First-principles data

GGA-PBEsol run on K2BiCPO7 (P21/m), +4.5% uniaxial strain along [100], other dimensions held (remark: doubtful) finished: harmonic average of the effective mass of holes over crystal directions = 1.520 mₑ
MS2 run on ordered Ga0.75Al0.25P (Cm, monoclinic) finished: harmonic average of the effective mass of holes over crystal directions = 0.271 mₑ
GGA-PBE run on orthorhombic BaF2 (Pnma) finished: harmonic average of the effective mass of holes over crystal directions = 2.272 mₑ
GGA-PBEsol run on zinc aluminate spinel (remark: doubtful) finished: harmonic average of the effective mass of holes over crystal directions = 0.884 mₑ
GGA-PBEsol run on Al1 Ga2 Lu1 S6 (R3, rhombohedral) finished: harmonic average of the effective mass of holes over crystal directions = 0.894 mₑ
DFT-LDA run on Ge1 O8 Si2 Sn1 (Pm, monoclinic) finished: harmonic average of the effective mass of holes over crystal directions = 1.410 mₑ
r2SCAN meta-GGA run on ordered Ge0.5Si0.5O2 (P21/c, monoclinic) (remark: doubtful: the differences between the cells may be largely numerical noise or rounding) finished: harmonic average of the effective mass of holes over crystal directions = 1.299 mₑ
r2SCAN meta-GGA run on Cu1 Ga1 S1 Se1 (Cc, monoclinic), ε_biax = -2.4% in the (100) plane finished: harmonic average of the effective mass of holes over crystal directions = 0.324 mₑ
PBE+D3 run on Al3 As2 P1 (P3m1, trigonal) finished: harmonic average of the effective mass of holes over crystal directions = 0.273 mₑ
PBE+D3(BJ) run on Hf1 O8 Si2 Zr1 (Amm2, orthorhombic), under 6 GPa finished: harmonic average of the effective mass of holes over crystal directions = 1.276 mₑ
SCAN run on O6 Sc1 Sr2 Ta1 (C2/m, monoclinic) (remark: doubtful) finished: harmonic average of the effective mass of holes over crystal directions = 2.198 mₑ
DFT-LDA run on Fe1 K1 Se2 (C2/c, monoclinic), ε_biax = -1.5% in the (001) plane finished: harmonic average of the effective mass of holes over crystal directions = 0.908 mₑ, maximum local spin moment = 2.922 μ_B; vs observed: unstrained Fe1 K1 Se2 (C2/c): ordered moment 3 μB (powder, for Fe, neutron diffraction)